{"formula": "monoclinic Na2O2·8H2O", "sg": "C2/c", "xc": "r²SCAN+rVV10", "depth of the in-gap state of the self-trapped hole [eV]": 3.40, "STH binding energy [eV]": 1.666}
{"formula": "cubic intermetallic Ba4Bi3", "sg": "I-43d", "xc": "r²SCAN+rVV10", "theoretical density [g cm⁻³]": 6.57, "E_compound − E_competing phases [meV per atom]": 22, "cohesive energy (E_coh) [eV/atom]": 3.53, "DOS(E_F) [per eV per atom]": 1.05}
{"formula": "orthorhombic bismuth zirconium oxide (Bi4Zr3O12)", "sg": "Ccc2", "xc": "HSE06 hybrid DFT", "cell volume per atom [A^3/atom]": 15.1}
{"formula": "orthorhombic intermetallic La2Pd4Zn5(102) surface", "sg": "Fmmm", "xc": "RPBE", "surface energy per unit area [J/m^2]": 0.88}
{"formula": "orthorhombic intermetallic Ti6InBi", "sg": "Amm2", "xc": "r2SCAN meta-GGA", "calculated bandgap [eV]": 0.00}
{"formula": "cubic intermetallic ZrNi4Pd(110) surface", "sg": "F-43m", "xc": "r2SCAN meta-GGA", "surface energy per unit area [J/m^2]": 2.37}
{"formula": "rhombohedral Ni7CdC32O32", "sg": "R3", "xc": "r²SCAN+rVV10", "magnetic moment per atom [μB/atom]": 0.00}
{"formula": "tetragonal Ag6GeO8S", "sg": "I41/amd", "xc": "r2SCAN meta-GGA", "bulk modulus [GPa]": 80}
{"formula": "triclinic sodium copper gallium oxide (NaCu7Ga8O16)", "sg": "P1", "case": "(-111) surface", "xc": "r2SCAN meta-GGA", "remark": "perhaps lowered by a distortion", "surface energy per unit area [J/m^2]": 0.87}
{"formula": "Ca2Rh2Zn", "sg": "Immm", "xc": "r2SCAN meta-GGA", "cell volume per atom [A^3/atom]": 20.1}
{"formula": "ThCr2Si2-type Co2PrP2", "xc": "r2SCAN meta-GGA", "remark": "4f moments left out", "magnetic moment per atom [μB/atom]": 0.34}
{"formula": "cubic W2ZrO8", "sg": "P213", "xc": "r2SCAN meta-GGA", "remark": "with most of the surface rearranged", "elongation of the equilibrium morphology": 1, "equilibrium morphology flatness": 1, "surface area fraction of the dominant form on the equilibrium crystal shape [%]": 39, "Wulff-shape surface energy Σγ_hkl A_hkl/ΣA_hkl [J/m^2]": 0.62, "nanoparticle formation energy (size 5 nm) [eV/atom]": -2.569, "equilibrium crystal shape (ECS) sphericity Ψ": 0.95}
{"formula": "hexagonal gadolinium nickel aluminum boride (GdNi3AlB)", "sg": "P6/mmm", "xc": "r2SCAN meta-GGA", "shear modulus G [GPa]": 69, "tensile modulus [GPa]": 180}
{"formula": "hexagonal BaAlBO3F2", "sg": "P63/m", "xc": "an estimate of Ce³⁺'s light (r²SCAN+U ΔSCF and a learned potential's force constants)", "Ce(III) luminescence Stokes shift (est.) [eV]": 0.28, "estimated spectral width of each of the two luminescence bands of trivalent cerium at room temperature [meV]": 208}
{"formula": "rhombohedral lanthanum copper oxide (LaCuO3)", "sg": "R-3c", "xc": "GGA-PBEsol", "cell volume per atom [A^3/atom]": 11.3, "experimental value": "volume = 11.54 Å³/atom (diffraction)"}
{"formula": "Rb3GeSe3", "sg": "C2/c", "xc": "r²SCAN+rVV10", "cell volume per atom [A^3/atom]": 33.1}
{"formula": "Nb4W5", "sg": "I4/mmm", "xc": "r2SCAN meta-GGA", "magnetic moment per atom [μB/atom]": 0.00}
{"formula": "orthorhombic barium niobium oxide (Ba4Nb14O23)", "sg": "Cmmm", "xc": "r2SCAN meta-GGA", "cell volume per atom [A^3/atom]": 13.2, "experimental value": "volume = 13.10 Å³/atom (diffraction)"}
{"formula": "cubic ordered Ga0.875Al0.125As", "sg": "F-43m", "xc": "HSE06 hybrid DFT", "hole Fermi surface complexity factor (HSE06)": 2.0, "HSE06 hole effective mass along the lightest direction [m0]": 0.40, "HSE06-calculated hole mass m_h along the highest-mass direction [m0]": 0.40, "minimum vertical separation between the two highest valence bands near the VBM (HSE06) [eV]": 0.00, "assured hole complexity factor calculated with the HSE06 hybrid functional": 2.0, "assured HSE06 hole DOS effective mass [m0]": 0.63}
{"formula": "cubic ordered In0.75Al0.25P", "sg": "P-43m", "case": "zinc on the indium site", "xc": "the study of a defect (r²SCAN, against HSE06's band edges)", "impurity formation energy for a Fermi level at the center of the band gap [eV]": 0.18}
{"formula": "rhombohedral CuGeSbTe", "sg": "R3m", "xc": "r²SCAN+rVV10", "magnetic moment per atom [μB/atom]": 0.00}
{"formula": "tetragonal NbXe8I7F56", "sg": "I4", "xc": "HSE06 hybrid DFT", "calculated bandgap [eV]": 4.71}
{"formula": "triclinic bismuth tantalum oxide (BiTaO4)", "sg": "P-1", "xc": "r2SCAN meta-GGA", "static dielectric constant": 57.9, "experimental value": "BiTaO4 (phase not stated): static permittivity = 43.5 (ceramic, at microwave frequency)"}
{"formula": "orthorhombic Sr5Si2P6", "sg": "Pbam", "xc": "HSE06 hybrid DFT", "calculated direct band gap [eV]": 0.90, "calculated band gap with SOC [eV]": 0.87}